Computed values

Compound, Symmetry, Case, expt., Method, Remark, Result
NaSnP (sodium tin phosphide), P6_3mc, "(10-10) biaxial strain, ε_∥ = +3%, ε_⊥ = 0", "unstrained NaSnP (P63mc): optical gap 0.95 eV (from a Tauc plot for an indirect gap, at an unstated temperature, by diffuse reflectance)", HSE06, -, computed bandgap energy 0.98 eV
TiWO5 (titanium tungsten oxide), Pmn2_1, -, -, LDA, -, ρ 5.782 g cm⁻³; mean nearest-neighbor separation 1.814 Å; lattice parameter a 3.772 Å; b 3.808 Å; c 12.46 Å; mean bond length between the Ti site and its 5 nearest neighbours 1.936 Å
Al2 As1 N1, Pmn2_1, uniaxial [100] strain of -1%, -, PET-MAD-S 1.6 (machine-learned potential), -, "strain-induced change in total energy 0.618 meV per atom; uniaxial stress (+ tensile, − compressive) -1.323 GPa"
MgZn3O4 (magnesium zinc oxide), P3m1, -3.6% (11-20) biaxial strain, "Mg0.25Zn0.75O (alloy, wurtzite, P63mc): band gap 3.8 eV (film, 300 K, optical absorption)", HSE06@PBE, -, computed smallest valence-to-conduction band gap at the same k-point 2.876 eV
KLiSnN2 (potassium lithium tin nitride), P-4m2, -0.5% (100) biaxial strain, -, PET-OMat-S (machine-learned potential), without LO-TO splitting, top zone-centre optical mode 529 1/cm
Zr3NbO8, R-3m, -, -, revPBE, doubtful, density of states within about 0.4 eV of the Fermi energy 0.327 states/eV per atom
KLuS2, R-3m, -, -, PET-MAD-S 1.6+D3(BJ) (machine-learned potential), -, K_0 51 GPa
BST 50/50 (BaSrTi2O6), Pm, +1.6% (100) biaxial strain, -, GGA-PBEsol, -, cell volume per atom 12.5 A^3/atom
CdH2O2, P-3m1, -, "CdH2O2 (P-3m1): band gap 4.45 eV (nanostructure, 40 nm, optical absorption)", HSE06, -, computed bandgap energy 3.15 eV
S1 Se1 Zn2, R3m, -, -, r²SCAN, -, ε(0) 9.0
HfNiSi2 (hafnium nickel silicide), Pmn2_1, +1.5% (001) biaxial strain, -, GGA-PBEsol, -, cell volume per atom 14.0 A^3/atom
berthierite (FeSb2S4), -, at 4 GPa, FeSb2S4 (Pnma) at ambient pressure: volume 21.77 Å³/atom (diffraction), GGA-PBEsol, -, cell volume per atom 17.9 A^3/atom
Sb2WO6, Aea2, -1% biaxial strain in the (001) plane, -, MACE-MPA-0+D3(BJ) (machine-learned potential), doubtful: it relaxed to a cell whose proportions differ from the given one's by over 8%, strain-induced change in total energy 1.541 meV per atom; average in-plane stress (σ_xx + σ_yy)/2 (tensile > 0) -1.801 GPa
molybdenum(IV) telluride (MoTe2), -, 2D form, -, GGA-PBEsol, -, mean nearest-neighbor separation 2.714 Å; out-of-plane distance between the outermost atoms 3.617 Å; lattice parameter a 3.505 Å; mean bond length between the Te site and its 3 nearest neighbours 2.714 Å
Sb2 Se1 Te2, R3m, uniaxial [1-100] strain of -0.5%, -, PBE+D3(BJ), -, lattice parameter a 4.180 Å; c 29.16 Å; ρ 6.500 g cm⁻³; mean nearest-neighbor separation 2.949 Å; d_min(Te–first shell) 2.981 Å; maximum distance from Te to its first-shell neighbors 3.170 Å
As2 Ga3 P1, Imm2, lattice fixed to that of In3PAs2, -, GGA-PBE, -, lowest zone-center optical phonon frequency (negative if imaginary) 78.89 1/cm
Co1 Mo1 S2 Se2, -, "2D form, uniaxially strained in-plane by -3%, normal to a shortest lattice vector", -, MACE-MPA-0 (machine-learned potential), -, strain-induced change in total energy 8.674 meV per atom; 2D uniaxial stress σ (positive in tension) -2.916 N/m
Mg1 S2 Se1 Zn2, P3m1, -, -, GGA-PBE, -, m_e* 0.16 m_0
Mg2 S3 Se1 Zn2, P3m1, +0.8% (10-10) biaxial strain, -, revPBE+SOC, -, hole conductivity effective mass (directional harmonic mean) 0.601 m_0
Re2 S1 Se3, -, "2D form, isotropic in-plane strain of -1.5%", -, GGA-PBE, doubtful, ionization potential 5.11 eV
LiBiI4 (lithium bismuth iodide), Imma, +1% (001) biaxial strain, -, GGA-PBE, -, computed bandgap energy 1.67 eV
TiCrC2 (titanium chromium carbide), R-3m, +1.6% (11-20) biaxial strain, -, GGA-PBEsol, -, cell volume per atom 9.1 A^3/atom
TaVS8 (tantalum vanadium sulfide), P422, -, -, GGA-PBE, -, formation energy -0.46 eV atom⁻¹
SnGeTe2, P4/mmm, +3% biaxial strain in the (001) plane, -, vdW-DF2, -, strain-induced change in total energy 17.24 meV per atom; average in-plane stress (σ_xx + σ_yy)/2 (tensile > 0) 2.494 GPa